formula	space group	case	functional	remark	formation enthalpy [eV/atom]	experiment
SrCl$_{2}$	P6$_{3}$/mmc, #194	-	SevenNet-l3i5 (machine-learned potential)	-	-2.34	SrCl2 (cubic, Fm-3m): formation enthalpy -828.9 kJ/mol (298 K)
In$_{5}$As$_{2}$P$_{2}$Sb	P1, #1	P1 ordered phase, 56% dissimilar pairs	MS1	doubtful: it includes the strain energy of another functional's geometry	-0.20	-
In$_{4}$BiTe$_{3}$	I4/mmm, #139	-	DFT-PBEsol	-	-0.22	-
Cu$_{2}$NiSn	R3m, #160	-	DFT-PBEsol	-	-0.02	Cu2NiSn (alloy, Fm-3m): formation enthalpy -56.39 kJ/mol (298 K, tin solution drop calorimetry)
NbV$_{2}$Si$_{6}$	C222, #21	-	DFT-r2SCAN	-	-0.46	-
MgBi$_{2}$O$_{6}$	P-31m, #162	-	DFT-r2SCAN	-	-1.31	-
C14H4I6N4	P-1	-	PBEsol+D3	-	0.13	-
LaW$_{2}$Si$_{2}$C	P4/mmm, #123	-	DFT-PBEsol	-	-0.46	-
NbRu5C4	P4/mmm	-	DFT-HSE06	-	0.78	-
HfRuGe	Pnma, #62	-	r²SCAN-L	doubtful: it includes the strain energy of another functional's geometry	-0.67	-
Ba2BiI	R-3m	-	PET-OMAD-S (machine-learned potential)	-	-1.37	-
Nb4Mn4Ru4Al3Ga	P-43m	-	DFT-PBEsol	-	-0.38	-
Co$_{4}$Ag$_{3}$	R-3m, #166	-	SevenNet-l3i5 (machine-learned potential)	-	0.23	-
ordered Ga$_{0.5}$In$_{0.5}$As	Pmc2$_{1}$, #26	-	DFT-HSE06	-	-0.40	-
Sc$_{2}$Y$_{2}$GaP$_{5}$	R-3m, #166	-	DFT-PBEsol	-	-1.21	-
CrRu$_{2}$Ni$_{9}$	P4/mmm, #123	-	OFR2	doubtful: it includes the strain energy of another functional's geometry	0.12	-
InGa2Al3N6	Amm2	-	WC	doubtful: it includes the strain energy of another functional's geometry	-0.83	-
W2Si3Ge	Amm2	-	RPA@r²SCAN	-	0.10	-
NaCu$_{2}$InTiSe$_{4}$	P-42m, #111	-	vdW-DF-cx	doubtful: it includes the strain energy of another functional's geometry	-0.57	-
ordered Hf$_{0.5}$Zr$_{0.5}$In$_{3}$	P4/nmm, #129	-	DFT-PBEsol	-	-0.22	-
Ti$_{2}$Mo$_{2}$C$_{3}$N	R-3m, #166	-	DFT-PBEsol	-	-0.74	-
Ni$_{2}$PSb$_{2}$Cl	P2$_{1}$, #4	-	PET-OMat-S (machine-learned potential)	-	-0.25	-
AuBa2N	R-3m	-	RPA@r²SCAN	-	-0.62	-
RbYSe2	R-3m	-	DFT-HSE06	doubtful: it includes the strain energy of another functional's geometry	-1.97	-
Cs4CdZnGe2	C2/m	-	revTPSS	doubtful: it includes the strain energy of another functional's geometry	-0.10	-
LaAu	P6$_{3}$/mmc, #194	-	DFT-HSE06	-	-0.70	-
NbMn$_{2}$O$_{6}$	C2/m, #12	-	DFT-HSE06	doubtful: it includes the strain energy of another functional's geometry	-1.87	-
In$_{2}$Ga$_{2}$AlSb$_{5}$	C222$_{1}$, #20	-	DFT-PBEsol	doubtful: it relaxed to a cell whose proportions differ from the given one's by over 8%	-0.09	-
ordered PtS$_{1.5}$Te$_{0.5}$	P-1, #2	-	PET-OMAD-S (machine-learned potential)	doubtful: it includes the strain energy of another functional's geometry	-0.37	-
MgTiF$_{6}$	P-31c, #163	-	DFT-HSE06	-	-3.64	-
Sr$_{2}$CrTaO$_{6}$	P4/mbm, #127	-	DFT-PBEsol	not the ground state	-2.88	-
BaAlTe$_{2}$F	P4/mmm, #123	-	DFT-r2SCAN	-	-1.73	-